DFT (r2SCAN) run on Pb1 V5 [Cmmm] (remark: without LO-TO splitting) finished: highest zone-center phonon frequency = 320 cm-1
DFT (r2SCAN) run on Ca1 Cu1 [R-3m] finished: formation energy = -0.10 eV/atom
DFT-PBEsol run on S1 Se1 Te1 Zn3 [Imm2] finished: volume = 23.0 Å³/atom
DFT (r2SCAN) run on Na1 Rh1 Te2 [R-3m] (remark: without LO-TO splitting) finished: highest zone-center phonon frequency = 198 cm-1
DFT-PBEsol run on Al6 Fe1 Ga2 [P-62m] finished: bulk modulus = 91 GPa
DFT (r2SCAN) run on ordered NbAs0.25P0.75 [C2], ε_biax = -0.75% in the (001) plane finished: lattice constant a = 4.731 Å, lattice constant b = 11.44 Å, lattice constant c = 4.782 Å, density = 6.923 g/cm³, mean distance to the nearest neighbour = 2.533 Å, shortest distance from P to its first shell of neighbours = 2.521 Å
DFT (r2SCAN) run on hafnia [Pca2_1] finished: lattice constant a = 5.247 Å, lattice constant b = 5.030 Å, lattice constant c = 5.059 Å, density = 10.47 g/cm³, mean distance to the nearest neighbour = 2.060 Å, shortest distance from Hf to another atom = 2.032 Å; vs experimental value: HfO2 (tetragonal, P42/nmc): density 10 g/cm³
MN12-L run on half-Heusler ZrIrSb, -3.6% biaxial strain in (001), no Poisson relaxation finished: calculated band gap = 1.72 eV; vs experimental value: unstrained ZrIrSb (F-43m): optical gap 1.9 eV (diffuse reflectance)
SCAN run on Be2 Cd3 S1 Te4 [Imm2] (remark: doubtful: it includes the strain energy of another functional's geometry) finished: energy of mixing from Be5STe4 and Cd5STe4 in the Imm2 structure = 19.48 meV/atom
DFT (r2SCAN) run on Co1 Mo1 Nb1 Ti1 [F-43m] finished: lowest optical phonon at the zone centre (negative if imaginary) = 200.3 cm⁻¹
hybrid DFT (HSE06) run on Au2 Cu1 Ni1 Sn2 [Immm], +0.75% uniaxial deformation along [001] finished: density of states within about 0.2 eV of the Fermi level = 0.312 states/eV per atom, energy relative to the unstrained cell = 0.266 meV/atom, uniaxial stress, positive in tension = 0.877 GPa
DFT (LDA) run on Ag1 Au1 Ca2 [P4/mmm] finished: volume = 22.1 Å³/atom
DFT (r2SCAN) run on Li2AgZn [P4/mmm], at 6 GPa finished: lattice constant a = 3.097 Å, lattice constant c = 5.588 Å, density = 5.796 g/cm³, mean distance to the nearest neighbour = 2.591 Å, mean distance from the Li site to its 12 nearest neighbours = 2.714 Å
PET-OMat-S (machine-learned potential) run on Co3 Ni1 Si4 [R3] finished: formation energy = -0.57 eV/atom
DFT (r2SCAN) run on Ag2 B1 In1 S4 [I-4] finished: static dielectric constant = 9.9
MACE-MPA-0 (machine-learned potential) run on Cu2 Ta1 [P6/mmm] finished: bulk modulus = 191 GPa
DFT (r2SCAN) run on Ba2 Ge1 Sn1 Zn2 [P-6m2] finished: density of states within about 0.2 eV of the Fermi level = 0.227 states/eV per atom, Drude plasma energy (mean over directions) = 1.928 eV, Drude plasma energy (in the basal plane) = 2.254 eV, resistivity times mean free path, ρλ (mean over directions) = 65.47 10⁻¹⁶ Ω m², resistivity times mean free path, ρλ (in the basal plane) = 50.25 10⁻¹⁶ Ω m², resistivity times mean free path, ρλ (along c) = 166.1 10⁻¹⁶ Ω m²
DFT-PBEsol run on Hg4 S1 Te4 Zn1 [Cm] finished: highest zone-centre vibration of the computed cell = 284.1 cm⁻¹
DFT-PBEsol run on Hf1 N2 O1 Ti1 [I4mm], ε_biax = +1.6% in the (110) plane (remark: doubtful) finished: static dielectric constant = 27.9
LDA (VWN) run on ordered AlAs0.5Sb0.5 [P-4m2] finished: mean electron effective mass = 0.11 m_e
SevenNet-0 (machine-learned potential) run on S1 Te1 Ti1 [P-6m2] (remark: doubtful: it includes the strain energy of another functional's geometry) finished: formation energy = -0.95 eV/atom
hybrid DFT (HSE06) run on Mg1 Se2 Te3 Zn4 [I-4m2], -2.4% uniaxial deformation along [001] finished: volume = 27.1 Å³/atom
DFT (r2SCAN) run on Co1 Hf1 Zn1 [Cmcm] finished: density of states within about 0.2 eV of the Fermi level = 0.488 states/eV per atom
PET-MAD-S 1.6 (machine-learned potential) run on Be2 Cd1 Se4 Zn1 [R3m] finished: shear modulus (Hill average) = 31.98 GPa, Young's modulus (Hill average) = 81.69 GPa, elastic constant C11 = 101.8 GPa, elastic constant C12 = 36.16 GPa, elastic constant C13 = 34.62 GPa, elastic constant C33 = 140.8 GPa
EAM (force field) run on Ag1 Al4 [R-3m], -1% uniaxial deformation along [11-20] (remark: without LO-TO splitting) finished: highest zone-center phonon frequency = 289 cm-1
hybrid DFT (HSE06) run on Hg4 Se5 Sn1 [I-4] finished: lowest optical phonon at the zone centre (negative if imaginary) = 20.70 cm⁻¹
SevenNet-l3i5 (machine-learned potential) run on TiAu5 [Cmmm] (remark: doubtful: it relaxed to a cell whose proportions differ from the given one's by over 8%) finished: shear modulus (Hill average) = 9.55 GPa, Young's modulus (Hill average) = 27.95 GPa, Poisson's ratio (Hill average) = 0.463, longitudinal speed of sound in a polycrystal = 2.948 km/s, transverse speed of sound in a polycrystal = 0.770 km/s, elastic Debye temperature = 100.3 K
DFT (r2SCAN) run on Pb3 Se4 Sn2 Te1 [R3m], +2.25% shear deformation between [0001] and [1-100] finished: mean distance to the nearest neighbour = 2.968 Å, shortest distance from Sn to its first shell of neighbours = 2.900 Å, longest distance from Sn to its first shell of neighbours = 3.233 Å
DFT (LDA) run on Co1 Lu1 O1 P1 [P4/nmm], ε_biax = +0.75% in the (001) plane finished: density of states within about 0.2 eV of the Fermi level = 0.395 states/eV per atom, spin polarisation near the Fermi level = -3.67 %, largest spin moment on one atom = 0.401 μB
DFT (r2SCAN) run on NbNi3 [Pmmn], +1% uniaxial strain along [010] finished: density of states within about 0.2 eV of the Fermi level = 0.638 states/eV per atom, energy relative to the unstrained cell = 1.113 meV/atom, uniaxial stress, positive in tension = 2.891 GPa
r2SCAN+rVV10 run on Co2 K1 P2 [I4/mmm] finished: density of states within about 0.2 eV of the Fermi level = 0.380 states/eV per atom
TASK run on Cd1 S2 Se4 Zn5 [P1] finished: mean electron effective mass = 0.18 m_e